DFT results

Compound  Space group  Case  expt.  Method  Remark  Result
monoclinic InAl<sub>2</sub>Ga<sub>3</sub>Se<sub>5</sub>S  No. 8  -  -  LDA  -  electron effective mass 0.14 m0
(100) tetragonal Cs<sub>2</sub>CaCl<sub>2</sub>I<sub>2</sub> surface  No. 139  film 10.8 angstroms in thickness  -  HSE  -  E<sub>vac</sub> − E<sub>CBM</sub> 1.34 eV
(100) orthorhombic LaZnAl surface  No. 62  film 11.5 angstroms in thickness  -  GGA-PBEsol  -  density of states within about 0.2 eV of the Fermi energy 0.737 states/eV per atom
monoclinic KMgCuSe<sub>2</sub>  No. 13  -  -  PET-OMat-S (machine-learned potential)  -  bulk modulus B 19 GPa
tetragonal Cu<sub>2</sub>MoSe<sub>4</sub>  No. 121  -  -  r²SCAN+rVV10  -  volume 23.2 Å³ per atom
(010) tetragonal IrRhGe<sub>4</sub> surface  No. 141  film 8.3 angstroms in thickness  -  GGA-PBEsol  -  surface formation energy 1.20 J m⁻²
pyrochlore lutetium stannate  -  dysprosium atom occupying a lutetium lattice site, 1/8 substitution  -  GGA-PBEsol  -  a-axis length 10.30 Å; avg. dopant–NN distance (8 neighbors) 2.416 Å; lattice volume change on a per-atom basis 0.371 %
monoclinic ZrGe<sub>3</sub>O<sub>8</sub>  No. 3  -  -  HSE  -  calculated energy band gap 4.74 eV
monoclinic Mg<sub>2</sub>SnSiN<sub>4</sub>  No. 4  neutral magnesium vacancy defect (site 2 of 2), 32 atoms per supercell  -  ωB97X  doubtful  calculated widest band gap in the vicinity of the Fermi level 6.198 eV
MgHfN2  P3m1  -  -  N12-SX  -  calculated energy band gap 3.55 eV
U2PN2  P-3m1  -  -  HISS  -  calculated energy band gap 0.00 eV
(11-20) trigonal CaRu<sub>2</sub>O<sub>6</sub> surface  No. 162  film 7.8 angstroms in thickness  -  GGA-PBEsol  -  surface formation energy 0.96 J m⁻²
LiTlCl4  C2/m  -  -  MACE-MPA-0+D3(BJ) (machine-learned potential)  without LO-TO splitting  highest optical phonon frequency at Γ 300 cm^-1
trigonal InAuCuBi  No. 156  -  -  LDA  -  density of states within about 0.2 eV of the Fermi energy 0.345 states/eV per atom; ⟨v<sub>F</sub>⟩ 10.20 10⁵ m/s
trigonal CsVMo<sub>2</sub>O<sub>8</sub>  No. 164  -  -  LDA  -  net spin moment 0.17 Bohr magnetons per atom
trigonal GaAl<sub>3</sub>AsSb<sub>3</sub>  No. 156  neutral antimony antisite on the arsenic site, supercell size: 32 atoms, reference: pure elements  -  r²SCAN  -  formation enthalpy 0.27 eV
cubic zinc selenogallate  No. 227  -  -  HSE  -  heat of formation -0.63 eV atom⁻¹
(010) orthorhombic IrAsTe surface  No. 29  film 6.2 angstroms in thickness  -  TASK  -  E<sub>vac</sub> − E<sub>CBM</sub> 3.91 eV
chalcopyrite CuBS<sub>2</sub>  -  aluminum atom occupying a boron lattice site, 1/10 substitution  undoped CuBS2 (I-42d): band gap = 3.61 eV (powder, UV-Vis diffuse reflectance)  HSE  -  calculated widest band gap in the vicinity of the Fermi level 2.840 eV; calculated energy gap between occupied and unoccupied states 2.840 eV
(110) cubic AcSCl surface  No. 216  film 17.2 angstroms in thickness  -  HISS  -  ionization potential 5.94 eV
ZrTe2  C2/m  (010) surface, 7.7 Å film  -  r²SCAN  -  surface formation energy 0.82 J m⁻²
orthorhombic hafnium titanate  No. 30  scandium atom occupying a titanium lattice site, 1/4 substitution  -  r²SCAN  -  ΔE<sub>sub</sub> 1.72 eV
triclinic Sn<sub>5</sub>Ge<sub>3</sub>Si<sub>4</sub>  No. 1  neutral germanium vacancy defect (next to 2 Si and 2 Sn), 24 atoms per supercell  -  HSE  -  calculated energy gap between occupied and unoccupied states 0.000 eV
monoclinic Rb<sub>3</sub>Tl<sub>3</sub>Cl<sub>2</sub>Br<sub>4</sub>  No. 8  -  -  MS1  -  calculated energy band gap 3.61 eV